First-principles data

1. YCuZn12 in Fm-3c: DFT (LDA) bulk modulus 115 GPa
2. CuCoO2 in P6_3/mmc: DFT-r2SCAN volume 9.8 Å³/atom; vs experiment: CuCoO2 (R-3m): volume 10.05 Å³/atom (diffraction)
3. NaAg3Bi2Ni4V6O24 in C2/c, (100) facet: r²SCAN+U (remark: may be polar) surface energy 0.92 J/m2
4. Li2InAl in Pmma, (112) facet: DFT-r2SCAN surface energy 0.67 J/m2
5. MgSnO2F2 in Pmma: DFT-r2SCAN energy of formation -2.81 eV/atom
6. GaAl4As5 in P2_1, temperature: 300: DFT-r2SCAN lattice thermal conductivity in its best direction at 300 K by the Boltzmann equation in r2SCAN 40.59 W/(m K), mean lattice thermal conductivity with one isotope of each element at 300 K by the Boltzmann equation in r2SCAN 38.74 W/(m K), share of the heat-carrying phonons' scattering that is by four-phonon collisions at 300 K by the Boltzmann equation in r2SCAN 9.0 %, free path beyond which half of the heat is carried at 300 K by the Boltzmann equation in r2SCAN 388.3 nm, lattice thermal conductivity along a at 300 K by the Boltzmann equation in r2SCAN 37.98 W/(m K), lattice thermal conductivity along b at 300 K by the Boltzmann equation in r2SCAN 40.59 W/(m K)
7. Ca4C in Pm-3m: DFT-r2SCAN largest atomic moment 0.44 μB, magnetisation 0.16 T, size of the spin polarisation at Fermi level 40 %
8. KBaBiUO7 in Ama2: derived from AMSET without the carriers' screening of phonons (r²SCAN's bands fitted to HSE06's, with spin-orbit coupling), and from the phonons' Boltzmann equation (r²SCAN) peak figure of merit with electrons at 900 K for the lattice scaled from 300 K 0.1
9. Hg6Cd in R-3: DFT-r2SCAN bulk modulus 27 GPa
10. Zn2AuInTe4 in I-4, temperature: 300: Boltzmann equation in r²SCAN+rVV10 mean lattice thermal conductivity at 300 K by the Boltzmann equation in r2SCAN 1.04 W/(m K), lattice thermal conductivity in its worst direction at 300 K by the Boltzmann equation in r2SCAN 0.88 W/(m K), ratio of the best direction's lattice thermal conductivity to the worst's at 300 K by the Boltzmann equation in r2SCAN 1.27, mean width of the phonons, as a share of their frequency, at 300 K by the Boltzmann equation in r2SCAN 4.56 %, share of the lattice thermal conductivity that is tunnelling between modes at 300 K by the Boltzmann equation in r2SCAN 9.99 %
11. Al2O3 in Cm: DFT-r2SCAN electronic permittivity 2.82, lowest optical vibration at Γ 60 cm⁻¹, highest vibration at Γ, with the longitudinal shift 993 cm⁻¹; vs experiment: Al2O3 (phase not stated): electronic permittivity 3.1 (square of refractive index)
12. K2Mg4Bi2TeSe in P21: DFT-HSE06 calculated band gap 1.77 eV
13. InPb3Bi in Cm: r²SCAN+rVV10 volume 30.0 Å³/atom
14. CaBi2Mg2Si3O12 in I41/acd: DFT-HSE06 calculated band gap 4.42 eV
15. HfAl2 in Fd-3m, spin-orbit: if heavy: the bands' velocities (r²SCAN, with PBEsol's spin-orbit correction) plasma energy in r2SCAN, with any correction for spin-orbit coupling 1.73 eV
16. CuP3 in Im-3: DFT-r2SCAN volume 16.5 Å³/atom
17. V2O in P4_2/mnm: DFT-r2SCAN net moment 0.00 μB/atom
18. MoBe4C3 in P6_3/mmc: DFT-r2SCAN shear modulus 248 GPa, Young's modulus 560 GPa
19. Li2In4AlAs3Se4 in I-4m2, (101) surface: r²SCAN+rVV10 surface energy 0.67 J/m2
20. D022 TaNi3 in I4/mmm: DFT-PBEsol bulk modulus 247 GPa
21. rutile TaO2 in P4_2/mnm: r²SCAN+rVV10 calculated band gap 0.00 eV; vs experiment: TaO2 (P42/mnm): band gap 0.3 eV (film, spectroscopic ellipsometry)
22. α-MgAgSb, (110) facet: r²SCAN+rVV10 (remark: perhaps lowered by a distortion) surface energy 0.67 J/m2
23. InAsSe in Pnma: rev-vdW-DF2 energy of formation -0.29 eV/atom
24. HoTaO3 in Ima2: DFT-HSE06 (remark: 4f levels left out) calculated band gap 2.45 eV
25. half-Heusler HfIrSb: DFT-HSE06 calculated least direct gap 1.66 eV
26. Ba3Pb3Ti5SnO18 in Cm: DFT-r2SCAN density 7.13 g/cm³, cohesive energy 5.89 eV/atom
27. CsAgSiTe3 in P2_13, temperature: 300: r²SCAN+rVV10 lattice thermal conductivity in its best direction at 300 K by the Boltzmann equation in r2SCAN 0.20 W/(m K), mean lattice thermal conductivity with one isotope of each element at 300 K by the Boltzmann equation in r2SCAN 0.20 W/(m K), share of the heat-carrying phonons' scattering that is by four-phonon collisions at 300 K by the Boltzmann equation in r2SCAN 13.8 %, free path beyond which half of the heat is carried at 300 K by the Boltzmann equation in r2SCAN 13.2 nm, lattice thermal conductivity along a at 300 K by the Boltzmann equation in r2SCAN 0.20 W/(m K), lattice thermal conductivity along b at 300 K by the Boltzmann equation in r2SCAN 0.20 W/(m K)
28. Zr12O23 in P1: DFT-HSE06 calculated band gap 2.06 eV
29. (NH4)2K10NaZn6RhF28 in P1: r²SCAN+rVV10 density 3.49 g/cm³, energy above competing phases 33 meV/atom, cohesive energy 3.84 eV/atom
30. Mg2Sn(CN2)N2 in P-3m1: DFT-HSE06 calculated least direct gap 3.97 eV
31. KNa3InGa3BiSb15 in Pm, (10-1) surface: r²SCAN+rVV10 (remark: may be polar) surface energy 0.56 J/m2
32. Ti3TaFe2NiIrAs4 in P222_1: DFT-r2SCAN volume 15.4 Å³/atom